Computed values

According to PET-MAD-S 1.6+D3(BJ) (machine-learned potential), C2H6Zn (P21/c) has an atomic volume of 9 Å^3/atom. In experiments on C2H6Zn (P21/c), the volume is 10.61 Å³/atom (150 K, diffraction).

According to OFR2, delafossite PdCoO2 (R-3m) (+1% axial strain in the [0001] direction) has an electronic DOS in a window of about ±0.2 eV centered on the Fermi energy of 0.156 states/eV per atom and an average Fermi velocity of 5.439 10⁵ m/s.

At the r2SCAN level, CuNiSn (P-62m) shows a density ρ of 9.051 g/cm³, a mean NN distance of 2.568 Å, an a of 7.185 Å, a length of lattice vector c of 2.966 Å and an average distance from the Cu site to its 13 nearest neighbors of 2.806 Å.

According to rVV10, In2Sn3S3Te3 (R3m) has an electronic DOS in a window of about ±0.4 eV centered on the Fermi energy of 0.326 states/eV per atom.

According to PBEsol, Y6Si2PTe3 (C2/m) (+2% biaxial strain in the (001) plane) has an electronic DOS in a window of about ±0.4 eV centered on the Fermi energy of 0.255 states/eV per atom, an energy difference ΔE with respect to the unstrained lattice of 7.732 meV per atom and a direction-averaged in-plane stress σ_ip (positive for tension) of 2.354 GPa.

According to PET-OMat-S (machine-learned potential), TiWRu2Si4 (P2/m) (remark: without LO-TO splitting) has an ω_max(Γ) of 419 cm-1.

At the r2SCAN level, RuNiAl2 (P4/mmm) ((100)-plane biaxial strain: +3%) shows an electronic DOS in a window of about ±0.2 eV centered on the Fermi energy of 0.223 states/eV per atom, an average Fermi velocity of 6.403 10⁵ m/s and a direction-averaged in-plane stress σ_ip (positive for tension) of 10.66 GPa.

At the HSE06+D3(BJ) level, Pd3SeS5 (R3) ((0001)-plane biaxial strain: +2%) shows an electronic DOS in a window of about ±0.2 eV centered on the Fermi energy of 0.218 states/eV per atom.

According to PBEsol, ZrTi2NbN4 (R3m) has a computed VBM–CBM gap of 0.0 eV.

According to PET-OMat-S (machine-learned potential), Ba2OsN2 (I4/mmm) has an enthalpy of formation of -0.5 eV per atom.

At the PBEsol+SOC level, TiW3S7Te (P3m1) shows an electronic DOS in a window of about ±0.4 eV centered on the Fermi energy of 0.176 states/eV per atom.

At the AM05 level, SnSiAs2 (I-42d) shows an atomic volume of 23 Å^3/atom.

According to PBEsol, WRh4Al3 (I4/mmm) has an atomic volume of 14 Å^3/atom.

According to HSE06+D3(BJ), C8H10N2O6 (P1) (-1.2% axial strain in the [100] direction) has a computed direct band gap of 4.559 eV.

At the GW (G0W0 from r²SCAN) level, Pb3Si3N8 (P-6) ((0001)-plane biaxial strain: +1.6%) shows a computed direct band gap of 0.885 eV.

At the r2SCAN level, B2PSb (I-42d) shows an enthalpy of formation of 0.0 eV per atom.

At the HSE06 level, CsCl-type IrAl (-0.75% axial strain in the [001] direction) shows an atomic volume of 13 Å^3/atom.

At the PBEsol level, La2S2HF (Pmmn) shows an energy relative to the P-6m2 ordering of -2.775 meV per atom.

According to OFR2, MgLa3O (Pm-3m) ([001] axis strained by +2%, remaining dimensions unchanged) has an electronic DOS in a window of about ±0.2 eV centered on the Fermi energy of 0.801 states/eV per atom.

At the PET-MAD-S 1.6 (machine-learned potential) level, In7AlAs8 (Pmmm) shows an atomic volume of 22 Å^3/atom.

At the SCAN level, In5Ga3Se8 (Pm) (remark: doubtful: it includes the strain energy of another functional's geometry) shows an enthalpy of formation of -0.5 eV per atom.

According to PBEsol, Zn6TiO8 (Fm-3m) has an average electron effective mass of 0.24 m_e.

At the rVV10 level, C14H14N4O6 (P-1) shows an enthalpy of formation of -0.4 eV per atom.

At the HSE06 level, BeAu2F4 (I-42m) shows a computed direct band gap of 0.868 eV.